Computed values

Q: What does LDA give for Ni (Fm-3m)?
A: The D(E) averaged from about 0.2 eV below to about 0.2 eV above E_F is 1.653 states/eV per atom, the mean Fermi speed is 2.841 10⁵ m/s, the degree of spin polarisation around E_F is -78.63 %, the polycrystalline shear modulus in the Voigt-Reuss-Hill approximation is 110.5 GPa, the E_VRH is 289.1 GPa and the C11 is 340.0 GPa.
As measured, it has a shear modulus of 80 GPa, a Young's modulus of 214 GPa (fcc) and a C11 of 261 GPa.

Task: estimate the r²SCAN result for Hf3Co3Ge2Si (P-62m).
Answer: D(E) averaged from about 0.2 eV below to about 0.2 eV above E_F 0.507 states/eV per atom, degree of spin polarisation around E_F 14.05 % and maximum spin magnetic moment on a single atom 0.715 μB

Q: What does PBE give for MgPd3 (Cmmm) (-3.6% uniaxial strain along [001], other dimensions held) (remark: doubtful: the average over energy may be far from the value at the Fermi level itself, and can even change the other way)?
A: The D(E) averaged from about 0.2 eV below to about 0.2 eV above E_F is 0.682 states/eV per atom and the mean Fermi speed is 4.198 10⁵ m/s.

Task: estimate the GFN1-xTB (tight binding) result for PbSi4CGe4 (R3m) (at 6 GPa).
Answer: D(E) averaged from about 0.2 eV below to about 0.2 eV above E_F 0.305 states/eV per atom

Q: What does LDA give for WN (P63mc) (-3.6% biaxial strain in the (0001) plane)?
A: The D(E) averaged from about 0.2 eV below to about 0.2 eV above E_F is 0.586 states/eV per atom and the mean Fermi speed is 4.461 10⁵ m/s.

Task: estimate the PBEsol result for TaNbAsP (Imm2) (+1% biaxial strain in the (100) plane) (remark: doubtful: the k-mesh, or the interpolation on it, may be too coarse).
Answer: D(E) averaged from about 0.2 eV below to about 0.2 eV above E_F 0.148 states/eV per atom

Task: estimate the LDA result for hcp Cu (P63/mmc) (+1.5% biaxial strain in the (10-10) plane).
Answer: D(E) averaged from about 0.2 eV below to about 0.2 eV above E_F 0.307 states/eV per atom, mean Fermi speed 10.13 10⁵ m/s, strain energy E_s 4.660 meV per atom and average in-plane stress (σ_xx + σ_yy)/2 (tensile > 0) 4.127 GPa

Q: What does MS2 give for Re2Al (I4/mmm) (on the lattice of Au2Al)?
A: The D(E) averaged from about 0.2 eV below to about 0.2 eV above E_F is 0.591 states/eV per atom and the mean Fermi speed is 4.904 10⁵ m/s.

Q: What does PBE give for AuCo4In3 (P-6m2) (at 5 GPa)?
A: The D(E) averaged from about 0.2 eV below to about 0.2 eV above E_F is 0.965 states/eV per atom, the degree of spin polarisation around E_F is -62.50 % and the maximum spin magnetic moment on a single atom is 1.856 μB.

Task: estimate the r²SCAN result for Co3Pd2Ni2 (R3m).
Answer: D(E) averaged from about 0.2 eV below to about 0.2 eV above E_F 0.920 states/eV per atom, degree of spin polarisation around E_F -67.18 % and maximum spin magnetic moment on a single atom 2.077 μB

Task: estimate the PBE result for Cd3CS (Pmmm).
Answer: D(E) averaged from about 0.2 eV below to about 0.2 eV above E_F 0.057 states/eV per atom

Task: estimate the WC result for rock-salt AgF (Fm-3m) (remark: doubtful).
Answer: D(E) averaged from about 0.2 eV below to about 0.2 eV above E_F 0.227 states/eV per atom

Q: What does revTPSS give for ZrTe (Fm-3m)?
A: The D(E) averaged from about 0.2 eV below to about 0.2 eV above E_F is 0.961 states/eV per atom and the total-energy difference E − E_Pnma is 406.9 meV per atom.

Task: estimate the LDA result for CaMnSi (P4/nmm).
Answer: D(E) averaged from about 0.2 eV below to about 0.2 eV above E_F 0.755 states/eV per atom, degree of spin polarisation around E_F 6.61 % and maximum spin magnetic moment on a single atom 1.723 μB
In the lab, it shows an ordered moment of 2.84 μB (powder, for Mn, neutron diffraction).

Task: estimate the LDA result for GeTiCSn (Pmm2) (-0.5% biaxial strain in the (001) plane).
Answer: D(E) averaged from about 0.2 eV below to about 0.2 eV above E_F 0.591 states/eV per atom

Task: estimate the LDA result for HfNb2CN2 (P3m1) (+3% biaxial strain in the (0001) plane).
Answer: D(E) averaged from about 0.2 eV below to about 0.2 eV above E_F 0.387 states/eV per atom, strain energy E_s 29.82 meV per atom and average in-plane stress (σ_xx + σ_yy)/2 (tensile > 0) 14.30 GPa

Q: What does r²SCAN give for TiNbN2 (P-6m2)?
A: The D(E) averaged from about 0.2 eV below to about 0.2 eV above E_F is 0.589 states/eV per atom and the mean Fermi speed is 2.432 10⁵ m/s.

Q: What does PBEsol give for δ-TiN (-0.75% biaxial strain in the (110) plane)?
A: The D(E) averaged from about 0.2 eV below to about 0.2 eV above E_F is 0.413 states/eV per atom and the mean Fermi speed is 7.173 10⁵ m/s.

Q: What does r²SCAN give for Hf3Ge2 (P4/mbm) (-2% biaxial strain in the (110) plane)?
A: The D(E) averaged from about 0.2 eV below to about 0.2 eV above E_F is 0.598 states/eV per atom, the strain energy E_s is 12.80 meV per atom and the average in-plane stress (σ_xx + σ_yy)/2 (tensile > 0) is -5.615 GPa.

Task: estimate the rVV10 result for MAX-phase Mo2GaC.
Answer: D(E) averaged from about 0.2 eV below to about 0.2 eV above E_F 0.607 states/eV per atom

Q: What does PBEsol give for ZrMoC2 (P4/mmm)?
A: The D(E) averaged from about 0.2 eV below to about 0.2 eV above E_F is 0.416 states/eV per atom and the mean Fermi speed is 6.362 10⁵ m/s.

Q: What does PBEsol give for cubic YSn3 (remark: doubtful)?
A: The D(E) averaged from about 0.2 eV below to about 0.2 eV above E_F is 0.511 states/eV per atom and the mean Fermi speed is 6.857 10⁵ m/s.

Q: What does PBEsol give for PdNiSi2 (Pmn21)?
A: The D(E) averaged from about 0.2 eV below to about 0.2 eV above E_F is 0.290 states/eV per atom.

Q: What does PBE give for hcp Mg (P63/mmc) (at 1.5 GPa) (remark: doubtful)?
A: The D(E) averaged from about 0.2 eV below to about 0.2 eV above E_F is 0.360 states/eV per atom.

Q: What does r²SCAN give for MgCdCo2O4 (Pm) (remark: not the ground state)?
A: The D(E) averaged from about 0.2 eV below to about 0.2 eV above E_F is 0.106 states/eV per atom, the degree of spin polarisation around E_F is -91.98 % and the maximum spin magnetic moment on a single atom is 2.626 μB.

Q: What does PBEsol give for Gd2CuO4 (I4/mmm) (-1.5% uniaxial strain along [110], other dimensions held) (remark: doubtful)?
A: The D(E) averaged from about 0.2 eV below to about 0.2 eV above E_F is 0.107 states/eV per atom and the degree of spin polarisation around E_F is 10.64 %.

Q: What does LDA give for Sn2Zn2Se3Te (P4/mmm)?
A: The D(E) averaged from about 0.2 eV below to about 0.2 eV above E_F is 0.242 states/eV per atom, the polycrystalline shear modulus in the Voigt-Reuss-Hill approximation is 31.75 GPa, the E_VRH is 82.14 GPa, the C11 is 141.7 GPa, the C12 is 37.66 GPa and the C13 is 27.25 GPa.

Q: What does PBE give for Ga3NPAs (P3m1) (+2.4% biaxial strain in the (11-20) plane, other dimensions held)?
A: The D(E) averaged from about 0.2 eV below to about 0.2 eV above E_F is 0.093 states/eV per atom, the strain energy E_s is 11.84 meV per atom and the average in-plane stress (σ_xx + σ_yy)/2 (tensile > 0) is 4.015 GPa.

Task: estimate the revTPSS result for ordered Zr0.5Ti0.5N (P4/mmm).
Answer: D(E) averaged from about 0.2 eV below to about 0.2 eV above E_F 0.396 states/eV per atom and mean Fermi speed 7.608 10⁵ m/s

Task: estimate the PBE result for beta-LiAl (Fd-3m) (+2% biaxial strain in the (111) plane, other dimensions held).
Answer: D(E) averaged from about 0.2 eV below to about 0.2 eV above E_F 0.184 states/eV per atom, mean Fermi speed 5.665 10⁵ m/s, strain energy E_s 4.986 meV per atom and average in-plane stress (σ_xx + σ_yy)/2 (tensile > 0) 2.406 GPa

Q: What does r²SCAN give for Ta4Nb2N3 (Cm)?
A: The D(E) averaged from about 0.2 eV below to about 0.2 eV above E_F is 0.343 states/eV per atom.

Task: estimate the PBEsol result for Mo2AlN3 (P-3m1) (at 1.5 GPa).
Answer: D(E) averaged from about 0.2 eV below to about 0.2 eV above E_F 0.389 states/eV per atom